DFT results

| Compound | Symmetry | Case | Theory | Remark | Result | experiment |
|---|---|---|---|---|---|---|
| MoRuS4Cl | P4/nmm, #129 | - | r2SCAN+rVV10 | - | electronic DOS in a window of about ±0.4 eV centered on the Fermi energy 0.610 states/eV per atom | - |
| NiNa3O2 | P42/mnm, #136 | without spin polarization | WC | doubtful: the average over energy may be far from the value at the Fermi level itself, and can even change the other way | electronic DOS in a window of about ±0.4 eV centered on the Fermi energy 0.929 states/eV per atom | - |
| Ga6InN4As3 | R3m, #160 | +0.5% equibiaxial strain in (0001) | rev-vdW-DF2 | - | electronic DOS in a window of about ±0.4 eV centered on the Fermi energy 0.110 states/eV per atom | - |
| Pt5CrP | P4/mmm, #123 | ferromagnetic (100) sheets with alternating magnetization | DFT-PBEsol | - | electronic DOS in a window of about ±0.4 eV centered on the Fermi energy 0.842 states/eV per atom; maximum local spin moment 2.734 μ_B; energy difference ΔE relative to the ferromagnetically initialised solution 126.8 meV per Cr atom | - |
| Au4V | C2/m, #12 | biaxially strained by +3% in the (100) plane, cell otherwise fixed | DFT-HSE06 | - | electronic DOS in a window of about ±0.4 eV centered on the Fermi energy 0.252 states/eV per atom; maximum local spin moment 2.629 μ_B; strain energy Es 24.95 meV/atom; average in-plane normal stress (+ tensile, − compressive) 7.061 GPa | unstrained Au4V (I4/m): ordered moment 1 μB (for V, pulsed-field magnetization) |
| NiAg9Ta2 | I4/mmm, #139 | ordered I4/mmm structure with 67% unlike-atom pairs | DFT-HSE06 | - | electronic DOS in a window of about ±0.4 eV centered on the Fermi energy 0.452 states/eV per atom; electron spin polarization in an energy window around EF 5.20 %; maximum local spin moment 1.808 μ_B | - |
| Cd2Si2PAs3 | Cm | P1 order with 50% unlike pairs | DFT-HSE06 | - | electronic DOS in a window of about ±0.4 eV centered on the Fermi energy 0.067 states/eV per atom | - |
| La3Co2Sn7 | Cmmm | - | DFT-PBEsol | - | electronic DOS in a window of about ±0.4 eV centered on the Fermi energy 0.624 states/eV per atom | - |
| Ni3Pt5 | Cmmm, #65 | FM state | BLYP | - | electronic DOS in a window of about ±0.4 eV centered on the Fermi energy 1.455 states/eV per atom; electron spin polarization in an energy window around EF -33.69 %; maximum local spin moment 0.663 μ_B | - |
| CuAgPdS4 | Imma, #74 | at 1.5 gigapascals | DFT-HSE06 | doubtful: the average over energy may be far from the value at the Fermi level itself, and can even change the other way | electronic DOS in a window of about ±0.4 eV centered on the Fermi energy 0.190 states/eV per atom | - |
| Pd2PtFe | P3m1, #156 | up-up-down-down spin configuration | DFT-r2SCAN | - | electronic DOS in a window of about ±0.4 eV centered on the Fermi energy 0.863 states/eV per atom; maximum local spin moment 3.169 μ_B; ΔE vs. the FM-start solution 240.2 meV per Fe atom | - |
| Ti5ZrS8 | Cmmm, #65 | under uniaxial strain of +3% in the [001] direction | DFT-PBEsol | - | electronic DOS in a window of about ±0.4 eV centered on the Fermi energy 0.690 states/eV per atom; uniaxial tensile stress (negative in compression) 4.349 GPa | - |
| Ga5B2N5P2 | R3m, #160 | - | rev-vdW-DF2 | - | electronic DOS in a window of about ±0.4 eV centered on the Fermi energy 0.256 states/eV per atom | - |
| Co6PdPt5 | Immm, #71 | +2.4% equibiaxial strain in (001) | DFT-PBEsol | - | electronic DOS in a window of about ±0.4 eV centered on the Fermi energy 1.177 states/eV per atom; electron spin polarization in an energy window around EF -59.61 %; maximum local spin moment 1.909 μ_B; average in-plane normal stress (+ tensile, − compressive) 6.627 GPa | - |
| C4N5S3 | P-1 | at 3 GPa | DFT-r2SCAN | - | electronic DOS in a window of about ±0.4 eV centered on the Fermi energy 0.153 states/eV per atom | - |
| Bi6RuO12 | R-3, #148 | - | DFT-PBEsol | - | electronic DOS in a window of about ±0.4 eV centered on the Fermi energy 0.270 states/eV per atom; electron spin polarization in an energy window around EF 27.24 %; maximum local spin moment 1.015 μ_B | - |